{"compound": "SnHf₃O₈", "space_group": "C2/m, monoclinic", "method": "PET-OMat-S (machine-learned potential)", "remark": "without LO-TO splitting", "top optical phonon [cm-1]": 756}
{"compound": "Lu3YO6", "space_group": "P3m1", "system": "on the lattice of La3YO6", "method": "HSE06", "calculated band gap [eV]": 4.5}
{"compound": "ReKCl₆", "space_group": "R-3, rhombohedral", "method": "rev-vdW-DF2", "remark": "doubtful: it includes the strain energy of another functional's geometry", "energy of formation [eV/atom]": -1.1}
{"compound": "PdNiSi₄", "space_group": "P4/mmm, tetragonal", "method": "HSE06", "remark": "doubtful: the cell and its end members may not have kept one structure", "energy of mixing from NiSi2 and PdSi2 in the Fm-3m structure [meV/atom]": 14.56}
{"compound": "ReLi₂Cl₆", "space_group": "R-3, rhombohedral", "method": "PET-OMat-S (machine-learned potential)", "remark": "doubtful: it includes the strain energy of another functional's geometry", "energy of formation [eV/atom]": -1.3}
{"compound": "ThNa₂Cl₆", "space_group": "P-31m, trigonal", "method": "rVV10", "elastic constant C33 [GPa]": 19.31, "elastic constant C44 [GPa]": 4.32, "highest zone-centre vibration of the computed cell [cm⁻¹]": 281.4, "Poisson's ratio (Hill average)": 0.296}
{"compound": "rock-salt calcia", "space_group": "Fm-3m, cubic", "measured": "volume = 13.92 Å³/atom (298 K, diffraction)", "method": "N12", "volume [Å³/atom]": 13}
{"compound": "coloradoite (mercury(II) telluride)", "system": "+2.4% biaxial strain in the (001) plane", "method": "PBEsol", "energy relative to the unstrained cell [meV/atom]": 4.348, "mean in-plane stress, positive in tension [GPa]": 0.851}
{"compound": "PtNb", "space_group": "Amm2, orthorhombic", "system": "-0.5% uniaxial strain along [001]", "method": "SCAN+rVV10", "density of states within about 0.2 eV of the Fermi level [states/eV per atom]": 0.820, "energy relative to the unstrained cell [meV/atom]": 0.306, "uniaxial stress, positive in tension [GPa]": -1.139}
{"compound": "InScPbCa", "space_group": "F-43m, cubic", "method": "PBEsol", "density of states within about 0.2 eV of the Fermi level [states/eV per atom]": 0.744, "mean Fermi velocity [10⁵ m/s]": 4.825}
{"compound": "ordered In₀.₂₅Ga₀.₇₅As₀.₅P₀.₅", "space_group": "Amm2, orthorhombic", "method": "r²SCAN", "remark": "without LO-TO splitting", "top optical phonon [cm-1]": 346}
{"compound": "HfSi₂GeO₈", "space_group": "Cmmm, orthorhombic", "method": "r²SCAN", "bulk modulus [GPa]": 272}
{"compound": "KO₃Cl phase II", "space_group": "R3m, rhombohedral", "measured": "KO3Cl (P21/m): band gap = 8.0 eV (reflection and photoemission yield spectra)", "method": "RS-DDH", "calculated smallest direct gap [eV]": 8.950}
{"compound": "AgTeO", "space_group": "P1, triclinic", "system": "-3% biaxial strain in the (001) plane", "method": "PBEsol", "lattice constant a [Å]": 4.072, "lattice constant b [Å]": 4.464, "lattice constant c [Å]": 6.652, "density [g/cm³]": 7.330, "mean distance to the nearest neighbour [Å]": 2.194, "shortest distance from O to its first shell of neighbours [Å]": 1.901}
{"compound": "Ga₂AlMn₆Si₃", "space_group": "Immm, orthorhombic", "method": "MACE-MPA-0 (machine-learned potential)", "elastic Debye temperature [K]": 442.5}
{"compound": "CuNa₂PS₄", "space_group": "I-42m, tetragonal", "method": "TASK", "calculated band gap [eV]": 2.2}
{"compound": "ordered ZnSn₀.₅Si₀.₅As₂", "space_group": "I-42m, tetragonal", "method": "PBEsol", "energy of formation [eV/atom]": -0.1}
{"compound": "Pb₂TlKCl₆", "space_group": "R3, rhombohedral", "method": "r²SCAN", "lowest optical phonon at the zone centre (negative if imaginary) [cm⁻¹]": 38.75}
{"compound": "rhombohedral lanthanum gallium oxide", "space_group": "R-3c, rhombohedral", "system": "-3% uniaxial strain along [0001]", "measured": "unstrained LaGaO3 (orthorhombic perovskite, Pnma): band gap = 4.4 eV", "method": "LDA", "calculated smallest direct gap [eV]": 3.653}
{"compound": "AlYI₄", "space_group": "C2/m, monoclinic", "method": "r²SCAN+rVV10", "remark": "without LO-TO splitting", "top optical phonon [cm-1]": 196}
{"compound": "SnCuLa₃Se₇", "space_group": "P6₃, hexagonal", "system": "+2.4% biaxial strain in the (0001) plane", "method": "MACE-MPA-0 (machine-learned potential)", "volume [Å³/atom]": 27}
{"compound": "TiCsKRbOF₅", "space_group": "Imm2, orthorhombic", "method": "PBEsol", "remark": "without LO-TO splitting", "top optical phonon [cm-1]": 841}
{"compound": "rutile tin(IV) oxide", "system": "-0.75% biaxial strain in the (100) plane", "measured": "unstrained SnO2 (P42/mnm): band gap = 3.6 eV (bulk)", "method": "GW (G₀W₀@PBEsol)", "calculated band gap [eV]": 2.6}
{"compound": "Sn₃MgO₄", "space_group": "Pmm2, orthorhombic", "method": "rVV10", "hole mass (harmonic mean over directions) [m_e]": 0.803, "shear modulus (Hill average) [GPa]": 18.98, "Young's modulus (Hill average) [GPa]": 47.64, "Poisson's ratio (Hill average)": 0.255}
{"compound": "3R-indium(II) selenide", "system": "+3% uniaxial strain along [1-100]", "measured": "unstrained InSe (rhombohedral, R3m): smallest direct gap = 1.35 eV", "method": "HSE06+D3(BJ)", "calculated smallest direct gap [eV]": 0.909}
{"compound": "PbBaCl₄", "space_group": "P4/mmm, tetragonal", "method": "r²SCAN", "lattice constant a [Å]": 5.063, "lattice constant c [Å]": 7.193, "density [g/cm³]": 4.380, "mean distance to the nearest neighbour [Å]": 3.077}
{"compound": "Ag₃ScY₂O₆", "space_group": "C2/m, monoclinic", "method": "PBEsol", "mean electronic relative permittivity": 5.465, "long-wavelength refractive index (mean over directions)": 2.338}
{"compound": "VAlNaO₄", "space_group": "I-4, tetragonal", "method": "r²SCAN", "density [g/cm³]": 2.711, "mean distance to the nearest neighbour [Å]": 1.846, "lattice constant a [Å]": 5.169, "lattice constant c [Å]": 7.564, "mean distance from the Al site to its 4 nearest neighbours [Å]": 1.751}
{"compound": "CsGeP", "space_group": "P3m1, trigonal", "method": "PBEsol", "remark": "doubtful: two programs disagree under PBEsol", "lowest optical phonon at the zone centre (negative if imaginary) [cm⁻¹]": 71.28}
{"compound": "AgCu₃Tl₄S₄", "space_group": "I-42m, tetragonal", "method": "r²SCAN+rVV10", "density [g/cm³]": 8.143, "mean distance to the nearest neighbour [Å]": 2.620, "lattice constant a [Å]": 5.591, "lattice constant c [Å]": 16.23, "mean distance from Cu to its 4 nearest neighbours [Å]": 2.426, "mean distance from Ag to its 4 nearest neighbours [Å]": 2.572}
{"compound": "strontium dioxide", "space_group": "Pa-3, cubic", "measured": "SrO2 (I4/mmm): volume = 13.76 Å³/atom (diffraction)", "method": "r²SCAN", "volume [Å³/atom]": 16}
{"compound": "Ag₂PdF₆", "space_group": "P-31m, trigonal", "method": "PBE0", "calculated smallest direct gap [eV]": 3.027}